Computed values

compound	space group	system	theory	remark	result	expt.
monoclinic GeSi3O8	C2/m, monoclinic	(100) biaxial strain, ε = +1%	GGA-PBE	-	lattice constant a 8.498 Å; lattice constant b 5.554 Å; lattice constant c 4.342 Å; density 4.616 g/cm³; mean distance to the nearest neighbour 1.798 Å; shortest distance from O to its first shell of neighbours 1.781 Å	-
monoclinic TaNbN2	Cm, monoclinic	-	GGA-PBE	doubtful	density of states within about 0.2 eV of the Fermi level 0.064 states/eV per atom	-
rhombohedral Hf4S7Se	R3m, rhombohedral	-	GGA-PBE	-	electron effective mass 0.31 m_e	-
monoclinic Sm3Fe9Ge9Si	Cm, monoclinic	-	GGA-PBE	-	volume 15.5 Å³/atom	-
TaVS5	I4mm	on the lattice of TaNbS5	DFT-LDA	-	density of states within about 0.2 eV of the Fermi level 0.623 states/eV per atom; largest spin moment on one atom 0.000 μB	-
hexagonal manganese telluride	P63/mmc, hexagonal	+2.25% shear deformation between [11-20] and [0001]	GGA-PBEsol	-	mean Fermi velocity 3.430 10⁵ m/s; largest spin moment on one atom 3.743 μB; energy relative to the unstrained cell 1.066 meV/atom; shear stress 0.721 GPa	unstrained MnTe (NiAs type, P63/mmc): ordered moment = 5 μB (for Mn)
monoclinic MgH4ZnO4	P2/m, monoclinic	-	r2SCAN+D3(BJ)	-	electron effective mass 0.39 m_e	-
Ag3Au5	I4/mmm	+2% biaxial strain in the (110) plane	GGA-PBEsol	-	lattice constant a 5.698 Å; lattice constant c 8.362 Å; density 16.03 g/cm³; mean distance to the nearest neighbour 2.849 Å; shortest distance from Au to its first shell of neighbours 2.849 Å; longest distance from Au to its first shell of neighbours 2.939 Å	-
2H-SiC	P63mc	started as wurtzite	GFN1-xTB (tight binding)	-	energy relative to the P63mc (form 1) structure 24.89 meV/atom	-
trigonal YScAlN3	P3m1, trigonal	-	PW91	-	hole mass (harmonic mean over directions) 0.426 m_e	-
L12 Fe3Pt	Pm-3m, cubic	(001) biaxial strain, ε = +2%	GGA-PBE	-	magnetic moment 2.12 μB/atom	unstrained Fe3Pt (Cu3Au type, Pm-3m): saturation moment per atom = 2.24 μB (0 K, ordered state)
orthorhombic Cu2ClI	Amm2, orthorhombic	-	GGA-PBE	-	calculated band gap 0.00 eV	-
tetragonal Hf5TiN6	P4/mmm, tetragonal	+2% strain applied along the [100] axis	GGA-PBEsol	-	lattice constant c 13.36 Å; density 12.72 g/cm³; mean distance to the nearest neighbour 2.198 Å; shortest distance from Hf to its first shell of neighbours 2.135 Å; longest distance from Hf to its first shell of neighbours 2.282 Å; mean transverse strain -0.562 %	-
δ′-dititanium nitride	-	(001) biaxial strain, ε = -1.5%	GGA-PBEsol	-	calculated band gap 0.00 eV	-
orthorhombic GeSi7	Amm2, orthorhombic	at a pressure of 1.5 GPa	GGA-PBE	-	calculated smallest direct gap 0.613 eV	-
orthorhombic Ti2Pt2GeSi	Pmn21, orthorhombic	+1% strain applied along the [010] axis	r2SCAN meta-GGA	-	longest distance from Ti to its first shell of neighbours 3.447 Å; mean transverse strain -0.287 %	-
hexagonal Ta2AsP	P-6m2, hexagonal	ordered P-6m2 structure with 62% unlike-atom pairs	GGA-PBE	-	density 11.58 g/cm³; mean distance to the nearest neighbour 2.570 Å; lattice constant a 6.741 Å; lattice constant c 6.819 Å	-
Rb2KNi2F7	I4/mmm	-	r2SCAN meta-GGA	-	magnetic moment 0.00 μB/atom	-
tetragonal lead(II) oxide	P42/mmc, tetragonal	-	r2SCAN meta-GGA	doubtful	density of states within about 0.2 eV of the Fermi level 0.342 states/eV per atom; mean Fermi velocity 2.585 10⁵ m/s	-
monoclinic BaLaBiH8	C2, monoclinic	-	GGA-PBEsol	-	hole mass (harmonic mean over directions) 0.379 m_e	-
SrMnV2O7	P21	-	r2SCAN meta-GGA	-	magnetic moment 0.46 μB/atom	-
RuMoN2	P4/mmm	-	DFT-LDA	-	volume 9.6 Å³/atom	-
LuTiSeO6	P312	at 4 GPa	GGA-PBE	doubtful: the average over energy may be far from the value at the Fermi level itself, and can even change the other way	density of states within about 0.2 eV of the Fermi level 0.486 states/eV per atom	-
cubic ZrO2	Fm-3m	-	DFT-LDA	-	volume 10.6 Å³/atom	volume = 10.99 Å³/atom (diffraction)
hexagonal GaVTe4	P-6m2, hexagonal	-	PBE+D3(BJ)	-	volume 24.9 Å³/atom	-
ZnSnPAs	I212121	-	MACE-MPA-0 (machine-learned potential)	-	formation energy -0.20 eV/atom	-
trigonal Mg4GeSiO8	P3m1, trigonal	-1.6% strain applied along the [0001] axis	HSE06@PBE	-	calculated smallest direct gap 6.017 eV	-
rhombohedral Bi2Se3	R-3m	-	MACE-MPA-0+D3(BJ) (machine-learned potential)	without LO-TO splitting	highest zone-center phonon 189 cm-1	highest zone-centre phonon = 174.5 cm⁻¹ (single crystal, Raman scattering)
rhombohedral W2Se3S	R3m, rhombohedral	-	GFN1-xTB (tight binding)	doubtful: it relaxed to a cell whose proportions differ from the given one's by over 8%	energy relative to the Cm order -0.025 meV/atom	-
cubic HfO2	Fm-3m	at 3 GPa	PBE+SOC	-	volume 10.8 Å³/atom	HfO2 (Fm-3m) at ambient pressure: volume = 11.15 Å³/atom (diffraction)
LiGaSSe	-	sheet	r2SCAN+D3(BJ)	doubtful: the cell's symmetry or starting geometry may have kept it from a lower structure	density of states within about 0.2 eV of the Fermi level 1.335 states/eV per atom	-
alpha-NaAlO2	R-3m	-2.4% biaxial strain in the (0001) plane	GGA-PBE	-	strain normal to the (0001) plane 0.728 %	-